First-principles data

At the WC level, α-quartz silicon dioxide shows an atomic volume of 13.0 Å³ per atom. Experimentally, it has a volume of 13.03 Å³/atom (diffraction).